First-principles data

Ni<sub>4</sub>GeVO<sub>8</sub> in I-4m2 | r2SCAN+U | maximum spin moment within an atomic sphere: 1.68 μB
Cm(CN<sub>2</sub>)Cl in P2<sub>1</sub>/m | r2SCAN | maximum spin moment within an atomic sphere: 6.54 μB
MnCs<sub>3</sub>Cl<sub>5</sub> in I4/mcm | r2SCAN+U+rVV10 | maximum spin moment within an atomic sphere: 4.30 μB
Ca<sub>4</sub>Sr<sub>9</sub>Ba in P6<sub>3</sub>/mmc | r2SCAN | maximum spin moment within an atomic sphere: 0.59 μB
MgVO2 in Fd-3m | r2SCAN+U | maximum spin moment within an atomic sphere: 2.19 μB | stabilization energy of the best altermagnetic state over the best competing magnetic state: -3.5 meV per magnetic atom
CrBiCa<sub>2</sub>O<sub>6</sub> in P2<sub>1</sub>/m | r2SCAN+U | maximum spin moment within an atomic sphere: 2.44 μB | average spin splitting in the highest 1 eV of occupied states: 0.013 eV | average spin splitting in the lowest 1 eV of unoccupied states: 0.026 eV | stabilization energy of the best altermagnetic state over the best competing magnetic state: 0.4 meV per magnetic atom
PdNiZnO<sub>4</sub> in Imma | r2SCAN+U | maximum spin moment within an atomic sphere: 1.68 μB | stabilization energy of the best altermagnetic state over the best competing magnetic state: -9.7 meV per magnetic atom
Fe<sub>2</sub>ZrHf in Fm-3m | r2SCAN | maximum spin moment within an atomic sphere: 1.25 μB
MnCsP in P4/nmm | r2SCAN+rVV10 | maximum spin moment within an atomic sphere: 3.88 μB; vs measured: ordered moment 3.55 μB (for Mn, at 5 K, by neutron diffraction, on a powder)
BiCeK<sub>2</sub>Se<sub>4</sub> in P2/m | r2SCAN+rVV10 | maximum spin moment within an atomic sphere: 1.02 μB
HfFeCl<sub>6</sub> in C2/c | r2SCAN+U+rVV10 | maximum spin moment within an atomic sphere: 3.61 μB
CoSnP<sub>2</sub>O<sub>8</sub> in P2<sub>1</sub>/m | r2SCAN+U | maximum spin moment within an atomic sphere: 2.60 μB
Mn<sub>3</sub>Tl<sub>2</sub>O<sub>8</sub> in C2/m | r2SCAN+U | maximum spin moment within an atomic sphere: 3.31 μB
K3CrS3 in C2/m | r2SCAN+rVV10 | maximum spin moment within an atomic sphere: 2.58 μB
CuPt<sub>2</sub>Mn in P4/mmm | r2SCAN | maximum spin moment within an atomic sphere: 4.03 μB
CaCu3O4 in Cmmm | r2SCAN+U | maximum spin moment within an atomic sphere: 0.63 μB
ZnCo<sub>5</sub>Hf<sub>2</sub>B<sub>2</sub> in P4/mbm | r2SCAN | maximum spin moment within an atomic sphere: 0.58 μB | average spin splitting in the highest 1 eV of occupied states: 0.043 eV | average spin splitting in the lowest 1 eV of unoccupied states: 0.031 eV | max. current spin polarization P<sub>max</sub>: 11 % | stabilization energy of the best altermagnetic state over the best competing magnetic state: 0.2 meV per magnetic atom
FeCu<sub>2</sub>GeS<sub>4</sub> in Pmn2<sub>1</sub> | r2SCAN | maximum spin moment within an atomic sphere: 3.21 μB | stabilization energy of the best altermagnetic state over the best competing magnetic state: -6.6 meV per magnetic atom; vs measured: FeCu2GeS4 (I-42m): ordered moment 3.5 μB (for Fe, give or take 0.3, at 4.2 K, by neutron diffraction, on a powder)
ZnCoMg in Imma | r2SCAN | maximum spin moment within an atomic sphere: 1.53 μB | stabilization energy of the best altermagnetic state over the best competing magnetic state: -267 meV per magnetic atom
Nb<sub>2</sub>CrTe<sub>4</sub> in C2/m | r2SCAN | maximum spin moment within an atomic sphere: 3.52 μB
SrY<sub>2</sub>MnN<sub>4</sub> in Cmcm | r2SCAN | maximum spin moment within an atomic sphere: 2.14 μB
GaLa<sub>2</sub>Ge in P2<sub>1</sub>/m | r2SCAN | maximum spin moment within an atomic sphere: 0.18 μB
VPd12Sb3 in P4/mmm | r2SCAN | maximum spin moment within an atomic sphere: 2.01 μB
Sn<sub>3</sub>MnK<sub>2</sub>O<sub>8</sub> in R3m | r2SCAN+U | maximum spin moment within an atomic sphere: 4.17 μB
Ce<sub>2</sub>Li<sub>2</sub>Ge<sub>3</sub> in Cmcm | r2SCAN | maximum spin moment within an atomic sphere: 0.99 μB
PdPbRb<sub>2</sub>F<sub>6</sub> in Fm-3m | r2SCAN | maximum spin moment within an atomic sphere: 1.37 μB
LaY14Mg in Amm2 | r2SCAN | maximum spin moment within an atomic sphere: 0.25 μB
AlFeMnMo in P4mm | r2SCAN | maximum spin moment within an atomic sphere: 3.32 μB
TiFeLaSrO<sub>6</sub> in F-43m | r2SCAN+U | maximum spin moment within an atomic sphere: 3.97 μB
Nb2MoSe4S2 in R3m | r2SCAN+rVV10 | maximum spin moment within an atomic sphere: 0.49 μB
(H<sub>3</sub>O)Cr(H<sub>5</sub>O<sub>2</sub>)F<sub>5</sub>·2H<sub>2</sub>O in Pc | r2SCAN+U+rVV10 | maximum spin moment within an atomic sphere: 2.39 μB | stabilization energy of the best altermagnetic state over the best competing magnetic state: -17 meV per magnetic atom
ZnEu in Pm-3m | r2SCAN | maximum spin moment within an atomic sphere: 6.90 μB